KRbAu2 in Fm-3m; HSE06 hybrid DFT; calculated bandgap: 0.22 eV
Cu, (111) surface plane, 12.4 Å film; DFT-LDA; E_vac − E_F: 5.18 eV; vs expt.: work function = 4.94 eV (fcc, (111) face, photoemission spectral width with He I)